Computed values

Task: estimate the DFT (r2SCAN) result for B2 RhY in Pm-3m, #221.
Answer: volume 19.9 Å³ per atom
In the lab, it shows a volume of 19.77 Å³/atom (diffraction).

Q: What does DFT (LDA) give for γ-titanium monoaluminide (under an applied pressure of 10 GPa)?
A: The density of states within about 0.2 eV of the Fermi level is 0.836 states/eV per atom and the mean Fermi velocity is 3.968 10⁵ m/s.

Q: What does WC give for fcc palladium (remark: doubtful)?
A: The density of states within about 0.4 eV of the Fermi level is 1.609 states/eV per atom.

Task: estimate the DFT-PBEsol result for CuAu-ordered Ga2PAs in P-4m2, #115 (biaxially strained by -1% in the (001) plane).
Answer: calculated smallest direct gap 1.081 eV
When GaP0.5As0.5 (alloy, F-43m) is measured, the smallest direct gap is 2.04 eV (polycrystal, 1e+17 carriers per cm³, 300 K, electroreflectance).

Q: What does DFT-PBE give for AgIr3 in Pm-3m?
A: The calculated band gap is 0.00 eV.

Task: estimate the DFT (r2SCAN) result for TiAg in P-3m1.
Answer: resistivity from phonons at 300 K (in the basal plane) 116.3 μΩ cm, resistivity from phonons at 300 K (along c) 101.3 μΩ cm, electron-phonon coupling constant λ 0.622 and electrons' mean free path at 300 K 1.991 nm

Q: What does DFT-PBEsol give for dilanthanum triselenide in P-3m1, #164?
A: The volume is 28.9 Å³ per atom.

Task: estimate the rSCAN result for PbCl2 in Fm-3m.
Answer: calculated band gap 3.78 eV
As measured, PbCl2 (Pnma) has a band gap of 4.86 eV (probably a direct gap, at an unstated temperature, from optical spectra, on microcrystals embedded in NaCl).

Q: What does DFT (r2SCAN) give for hcp elemental magnesium?
A: The resistivity times mean free path, ρλ (along c) is 9.580 10⁻¹⁶ Ω m².

Q: What does hybrid DFT (HSE06) give for c-boron nitride?
A: The calculated band gap is 5.80 eV.
Experimentally, BN (F-43m) has a band gap of 6.4 eV (zincblende, 300 K).

Q: What does WC give for AlB2-type magnesium diboride (under an applied pressure of 10 GPa)?
A: The volume is 9.1 Å³ per atom.
When MgB2 (P6/mmm) at ambient pressure is measured, the volume is 9.68 Å³/atom (diffraction).

Task: estimate the DFT-PBEsol result for SnSi7 in P3m1, #156.
Answer: density of states within about 0.2 eV of the Fermi level 0.108 states/eV per atom, shear modulus (Hill average) 45.86 GPa, Young's modulus (Hill average) 116.1 GPa, elastic constant C11 143.8 GPa, elastic constant C12 63.06 GPa and elastic constant C13 35.19 GPa

Q: What does DFT (LDA) give for Heusler InPd2Hf (remark: without LO-TO splitting)?
A: The top optical phonon is 160 cm⁻¹.

Q: What does DFT (r2SCAN) give for LiIrIn2 in Fm-3m?
A: The density of states within about 0.2 eV of the Fermi level is 0.342 states/eV per atom and the mean Fermi velocity is 9.551 10⁵ m/s.

Q: What does DFT-PBEsol give for perovskite-type Rh3YB?
A: The Poisson's ratio (Hill average) is 0.294, the longitudinal speed of sound in a polycrystal is 5.916 km/s, the transverse speed of sound in a polycrystal is 3.197 km/s and the elastic Debye temperature is 437.8 K.

Task: estimate the DFT (r2SCAN) result for φ-AgIn2 in I4/mcm.
Answer: density of states within about 0.2 eV of the Fermi level 0.387 states/eV per atom

Q: What does DFT (LDA) give for InNaS2 in R-3m, #166 (remark: without LO-TO splitting)?
A: The top optical phonon is 292 cm⁻¹.
As measured, InNaS2 (rhombohedral layered, R-3m) has a highest zone-centre phonon of 293 cm⁻¹ (film, 300 K, Raman).

Q: What does AM05 give for WNb in Pm-3m (on the lattice of WMo)?
A: The density of states within about 0.2 eV of the Fermi level is 0.507 states/eV per atom and the mean Fermi velocity is 9.313 10⁵ m/s.

Q: What does HSE06@PBE give for Hf2N2S in P-3m1, #164 (under an applied pressure of 9 GPa)?
A: The calculated band gap is 1.86 eV.

Task: estimate the DFT-PBEsol result for AgAl in P4/nmm, #129.
Answer: volume 16.2 Å³ per atom
Experiment gives AgAl (R-3m) a volume of 17.18 Å³/atom (diffraction).

Task: estimate the DFT-PBEsol result for calcite-type magnesium carbonate (remark: without LO-TO splitting).
Answer: top optical phonon 1448 cm⁻¹
In the lab, MgCO3 (R-3c) shows a highest zone-centre phonon of 1446 cm⁻¹ (single crystal, Raman).

Task: estimate the DFT-PBEsol result for hcp elemental lead in P63/mmc, #194.
Answer: elastic Debye temperature 107.4 K
Experimentally, Pb (Fm-3m) has a Debye temperature of 85 K (calorimetric, Debye fit near T = 0.3 theta).

Q: What does DFT-PBE give for CdPdMgLi in F-43m, #216?
A: The bulk modulus is 66 GPa.

Q: What does PET-OMAD-S (machine-learned potential) give for Pd2CaGe2 in I4/mmm, #139?
A: The volume is 18.4 Å³ per atom.